Computed values

When CaSnO3 (R-3) is measured, the band gap is 4.4 eV (powder, optical absorption).
Q: What does B3LYP give for CaSnO3 in R-3?
A: The computed widest gap near the Fermi level is 5.171 eV and the computed gap between filled and empty levels is 5.171 eV.

When undoped CaMoO4 (tetragonal scheelite, I41/a) is measured, the band gap is 4.5 eV (single crystal, optical absorption).
Q: What does SCAN+rVV10 give for the Mg_{Ca} defect in powellite (CaMoO4) (site fraction 1/8)?
A: The computed widest gap near the Fermi level is 3.617 eV and the computed gap between filled and empty levels is 3.617 eV.

Experimentally, MgSiO3 (enstatite, Pbca) has a band gap of 8.8 eV (300 K, normal-incidence specular reflectance).
Task: estimate the r2SCAN+D3(BJ) result for akimotoite (MgSiO3).
Answer: computed widest gap near the Fermi level 7.234 eV and computed gap between filled and empty levels 7.234 eV

Task: estimate the SOGGA result for the neutral He_{i} defect in Mg2CuAs2O8 in P-1, triclinic (26 atoms/cell) (remark: doubtful).
Answer: computed widest gap near the Fermi level 1.708 eV

Q: What does HSE06+D3(BJ) give for NbSe2Br2 in C2/m?
A: The computed widest gap near the Fermi level is 1.822 eV and the computed gap between filled and empty levels is 1.822 eV.

Task: estimate the HSE06 result for the neutral Vac_{Fr} defect in Fr2AgInCl6 in Fm-3m, cubic (40 atoms/cell).
Answer: computed widest gap near the Fermi level 2.254 eV, computed gap between filled and empty levels 0.000 eV and largest spin moment on one atom 0.087 μB

Q: What does SCAN0 give for NaBa4B3N6 in Im-3m, cubic?
A: The computed widest gap near the Fermi level is 4.093 eV and the computed gap between filled and empty levels is 4.093 eV.

Task: estimate the PBEsol result for Au substituting for Mg in MgTiF6 in Fm-3m (1 in 8).
Answer: computed widest gap near the Fermi level 1.694 eV and computed gap between filled and empty levels 0.803 eV

Task: estimate the MS1 result for the Cl_{O} defect (site 3 of 5) in SrBiVO5 in P-1, triclinic (site fraction 1/20).
Answer: computed widest gap near the Fermi level 2.019 eV and computed gap between filled and empty levels 0.877 eV

Q: What does HSE06 give for Pd2OCl2 in I41/amd?
A: The computed widest gap near the Fermi level is 2.494 eV and the computed gap between filled and empty levels is 2.494 eV.

Q: What does M08-HX give for BeCd3Zn2Te6 in P1?
A: The computed widest gap near the Fermi level is 4.439 eV and the computed gap between filled and empty levels is 4.439 eV.

As measured, YVO4 (I41/amd) has an optical gap of 3.78 eV (at an unstated temperature, by optical absorption, on a single crystal).
Q: What does HSE06 give for the Ge_{V} defect in wakefieldite (YVO4) (site fraction 1/6)?
A: The computed widest gap near the Fermi level is 3.804 eV, the computed gap between filled and empty levels is 0.733 eV, the net spin moment of the cell is 1 μB and the largest spin moment on one atom is 0.204 μB.

Q: What does r²SCAN give for the neutral Li_{i} defect in LiYS2 in I41/amd, tetragonal (32 atoms/cell)?
A: The computed widest gap near the Fermi level is 2.441 eV and the computed gap between filled and empty levels is 0.000 eV.

Q: What does DSH give for HgMnF6 in R-3, rhombohedral?
A: The computed widest gap near the Fermi level is 5.983 eV, the computed gap between filled and empty levels is 5.983 eV and the largest spin moment on one atom is 3.101 μB.

Task: estimate the rVV10 result for the As_{S} defect in InHS in P-1, triclinic (site fraction 1/8).
Answer: computed widest gap near the Fermi level 0.825 eV and computed gap between filled and empty levels 0.016 eV

Experimentally, undoped Al2SiO5 (Pnma) has a band gap of 9.1 eV (single crystal, XPS valence edge plus core-level electron energy loss onset).
Task: estimate the optB88-vdW result for As substituting for Al (6-fold site) in sillimanite (Al2SiO5) in Pnma (1 in 8).
Answer: computed widest gap near the Fermi level 3.538 eV and computed gap between filled and empty levels 3.538 eV

Q: What does BLYP+D3 give for LiBaAlF6 in P312?
A: The computed widest gap near the Fermi level is 6.997 eV and the computed gap between filled and empty levels is 6.997 eV.

Task: estimate the DSH result for SrH2PbO2Br2 in Cm, monoclinic.
Answer: computed widest gap near the Fermi level 5.414 eV and computed gap between filled and empty levels 5.414 eV

Task: estimate the DSH result for a neutral F interstitial in Mg5VO6 in C2/m (36-atom cell) (remark: doubtful).
Answer: computed widest gap near the Fermi level 2.972 eV

Task: estimate the PBEsol result for AmI2 in P21/c, monoclinic.
Answer: computed widest gap near the Fermi level 0.355 eV and computed gap between filled and empty levels 0.355 eV

Q: What does HSE06 give for the Pb_{Lu} defect in M-type LuTaO4 in C2/c, monoclinic (site fraction 1/4)?
A: The computed widest gap near the Fermi level is 3.253 eV and the computed gap between filled and empty levels is 0.000 eV.

Q: What does B3PW91 give for the Cs_{K} defect (12-fold site) in K3CrO8 in I-42m, tetragonal (site fraction 1/6)?
A: The computed widest gap near the Fermi level is 4.117 eV, the computed gap between filled and empty levels is 4.117 eV, the net spin moment of the cell is 2 μB and the largest spin moment on one atom is 1.315 μB.

Task: estimate the optPBE-vdW result for the neutral Vac_{Sb} defect (site 1 of 5) in BiSb5Se6Te3 in P1, triclinic (30 atoms/cell).
Answer: computed widest gap near the Fermi level 0.526 eV and computed gap between filled and empty levels 0.000 eV

Q: What does r²SCAN give for a neutral He interstitial in RbTlC2O6 in R-3 (40-atom cell)?
A: The computed widest gap near the Fermi level is 2.286 eV and the computed gap between filled and empty levels is 2.286 eV.